{"compound": "sarcopside-type Ni3P2O8", "space_group": "P2_1/c", "method": "r²SCAN", "net magnetic moment μ [μB per atom]": 0.00}
{"compound": "Ti2CO2", "space_group": "I-4m2", "system": "on the lattice of Ge2CO2", "method": "PBE+D3(BJ)", "remark": "without LO-TO splitting", "maximum zone-center phonon frequency (no LO-TO splitting) [cm-1]": 789}
{"compound": "Au3PS4", "space_group": "Pmn2_1", "method": "LAK", "remark": "doubtful: it includes the strain energy of another functional's geometry", "heat of formation [eV/atom]": -0.10}
{"compound": "cubic Li3Bi", "method": "r²SCAN+D3(BJ)", "bulk modulus [GPa]": 32}
{"compound": "Sc2Ga2SiO8", "space_group": "C2/m", "method": "GGA-PBEsol", "remark": "doubtful", "directional harmonic mean hole mass ⟨1/m_h*⟩⁻¹ [mₑ]": 3.687}
{"compound": "ScGaO3", "space_group": "R-3", "method": "LDA", "mass density [g/cc]": 5.252, "mean NN distance [angstrom]": 1.947, "lattice constant a [angstrom]": 5.108, "unit-cell edge length c [angstrom]": 13.65, "avg. NN distance at the Ga site (6 neighbors) [angstrom]": 1.993}
{"compound": "L12 Ni3Fe", "space_group": "Pm-3m", "experiment": "saturation moment per atom = 1.183 μB (magnetic induction)", "method": "revTPSS", "net magnetic moment μ [μB per atom]": 1.21}
{"compound": "zinc-blende AlSb", "system": "+3% biaxial strain in the (110) plane", "experiment": "unstrained AlSb (zincblende, F-43m): band gap = 1.63 eV", "method": "WC", "calculated electronic band gap [eV]": 0.63}
{"compound": "wurtzite GaN", "space_group": "P63mc", "system": "+1.2% uniaxial strain along [1-100]", "method": "GFN1-xTB (tight binding)", "lowest Γ-point phonon frequency excluding acoustic modes (imaginary reported as negative) [cm-1]": 96.79}
{"compound": "Ba2WTeO8", "space_group": "I-4", "method": "GGA-PBE", "remark": "doubtful: it includes the strain energy of another functional's geometry", "heat of formation [eV/atom]": -2.20}
{"compound": "SnPtSe2S2", "system": "sheet, +4.5% biaxial strain in its plane", "method": "GGA-PBEsol", "remark": "without LO-TO splitting", "maximum zone-center phonon frequency (no LO-TO splitting) [cm-1]": 311}
{"compound": "Ta6CN2", "space_group": "P312", "system": "+1.6% biaxial strain in the (10-10) plane", "method": "r²SCAN+rVV10", "DOS near E_F (about ±0.2 eV) [states/eV per atom]": 0.290}